Q: What does RPBE give for a (151)-oriented La3Co2TlSn6 surface (space group Cmmm)?
A: The RPBE adsorption energy of O is -1.08 eV, the DFT-RPBE CO adsorption energy is -1.77 eV and the O adsorption energy minus CO adsorption energy (RPBE) is 0.69 eV.

Task: estimate the HSE06 result for Mg2AsN3 (space group Cmc21).
Answer: net spin moment 0.0 μB per atom

Task: estimate the r2SCAN result for CdAlSbS (space group Pca2_1).
Answer: formation energy per atom -0.6 eV per atom

Task: estimate the HSE06 result for Bi2WO6 (space group Aea2).
Answer: formation energy per atom -1.6 eV per atom
Experiment gives Bi2WO6 (Pca21) a formation enthalpy of -1441 kJ/mol (oxide-melt solution calorimetry).

Q: What does r2SCANh give for Cd7Ga8SnP8S8 (space group P1)?
A: The formation energy per atom is -0.6 eV per atom.

Task: estimate the r2SCAN result for Ag2MgGeTe4 (space group I-4).
Answer: r2SCAN-calculated ε_inf 9.88

Task: estimate the the study of adsorption in HSE06 (starting from r2SCAN's structures) result for a (110)-oriented In2SiTe surface (space group I-42d).
Answer: E_ads of CO (HSE06) -0.50 eV

Task: estimate the r2SCAN+rVV10 result for the (24-1) surface of Ag8In7TcTe8Se8 (space group C2).
Answer: E_surf 0.5 J/m^2

Q: What does HSE06 give for Pd3GeP16F48 (space group R3m)?
A: The theoretical minimum direct energy gap is 1.96 eV and the theoretical E_gap with SO coupling is 1.80 eV.

Task: estimate the r2SCAN result for a (0001)-oriented RbScO2 surface (space group P6_3/mmc).
Answer: ionization potential (IP) 1.3 eV

Task: estimate the r2SCAN result for Mg2CdTeSe2 (space group Cmc2_1).
Answer: r2SCAN-calculated ε_inf 5.15

Q: What does r2SCAN give for AgGaTe2 (space group I-42d)?
A: The energy cost of the most favourable interchange of two atoms of different species is 1.12 eV.

Task: estimate the r2SCAN+rVV10 result for Ag16In15NbTe24Se8 (space group P1).
Answer: G 13 GPa and Young's modulus 36 GPa

Q: What does r2SCAN give for Cd3Ta2O8 (space group C2/c)?
A: The formation energy per atom is -2.3 eV per atom.

Q: What does r2SCAN give for YCoC2 (space group Amm2)?
A: The D_calc is 5.98 g/cm^3, the formation energy with respect to competing phases is 5 meV atom⁻¹, the cohesive energy per atom is 6.40 eV per atom and the N(EF) is 0.35 per eV per atom.

Q: What does r2SCAN give for the (111) surface of Ca2Pd6Sb (space group C2/m)?
A: The workfunction is 3.5 eV.